DFT results

r2SCAN run on BeZnS2 (space group P3m1), -3% uniaxial strain along [1-100] finished: cell volume per atom = 16.7 Å3/atom
r2SCAN run on Ag3Sn (space group I4/mmm) finished: cell volume per atom = 18.9 Å3/atom; vs experiment: Ag3Sn (Pmmn): volume 18.49 Å³/atom (diffraction)
PBEsol run on tetragonal MoGe (space group P4/nmm, #129) finished: Debye temperature from elastic wave velocities = 499.0 K
r²SCAN+rVV10 run on tetragonal MnGaGe (space group P4/nmm, #129), -2.4% biaxial strain in the (100) plane finished: cell volume per atom = 14.9 Å3/atom
mBEEF run on tetragonal Rb4Li4Te3Se (space group I4mm, #107) finished: electron band mass = 0.30 m_0
rVV10 run on BiAsS (space group C2/m), at 1 GPa finished: minimum optical phonon frequency ω_min at the Γ point (imaginary modes negative) = -39.91 cm^-1
HSE03 run on cubic Pb3SrO4 (space group Pm-3m, #221) finished: cell volume per atom = 17.6 Å3/atom
AM05 run on tetragonal Ni2B (space group I4/mcm, #140), -1.2% uniaxial strain along [001] finished: DOS near E_F (about ±0.2 eV) = 0.628 states/eV per atom
PET-OMat-S (machine-learned potential) run on orthorhombic KBeN (space group Cmce, #64) (remark: doubtful: it relaxed to a cell whose proportions differ from the given one's by over 8%) finished: E_f = -0.53 eV/atom
HSE06 run on hexagonal LiAuTe (space group P63mc, #186) finished: cell volume per atom = 22.2 Å3/atom
rev-vdW-DF2 run on monoclinic Zr2TiSe4S2 (space group C2/m, #12) (remark: doubtful: it includes the strain energy of another functional's geometry) finished: E_f = -1.42 eV/atom
PET-MAD-S 1.6 (machine-learned potential) run on tetragonal SrMgAu5 (space group I-4m2, #119) finished: bulk modulus K = 86 GPa